Calculated properties

DFT (PBE) gives rutile TiO2 (remark: doubtful: it includes the strain energy of another functional's geometry) an enthalpy of formation of -2.99 eV atom⁻¹. Experimentally, it has a formation enthalpy of -943.9 kJ/mol (298 K, CODATA review of thermochemical data).

DFT (PBEsol) predicts that Hf2GeSi3N8 [Pm] has an enthalpy of formation of -1.09 eV atom⁻¹.

RPBE gives ScTa2NbRe2 [Cm, monoclinic] (remark: doubtful: it includes the strain energy of another functional's geometry) an enthalpy of formation of -0.17 eV atom⁻¹.

PET-OMat-S (machine-learned potential) gives Nb2WMo2 [R-3m, rhombohedral] an enthalpy of formation of -0.07 eV atom⁻¹.

r2SCAN meta-GGA gives Cs3KNa4Se4 [P-43m, cubic] an enthalpy of formation of -1.11 eV atom⁻¹.

PBE+D3(BJ) predicts that HfTaS2Te2 [P2/m, monoclinic] has an enthalpy of formation of -0.95 eV atom⁻¹.

DFT-LDA predicts that MoAsI [R3m, rhombohedral] (remark: doubtful: it includes the strain energy of another functional's geometry) has an enthalpy of formation of -0.15 eV atom⁻¹.

MACE-MPA-0 (machine-learned potential) predicts that a sheet of MgGe3O4 has an enthalpy of formation of -1.46 eV atom⁻¹.

PBE+D3(BJ) predicts that BiSb7Te12 [R3m, rhombohedral] has an enthalpy of formation of -0.14 eV atom⁻¹.

PET-OMAD-S (machine-learned potential) gives HfNb2C3 [C2/m] an enthalpy of formation of -0.79 eV atom⁻¹.

DFT (PBEsol) gives cuprite Cu2O an enthalpy of formation of -0.38 eV atom⁻¹. Measurements on it find a formation enthalpy of -170.7 kJ/mol, or -0.5897 eV/atom (298 K).

PET-MAD-S 1.6 (machine-learned potential) gives In3AlP3As [Aem2, orthorhombic] an enthalpy of formation of -0.45 eV atom⁻¹.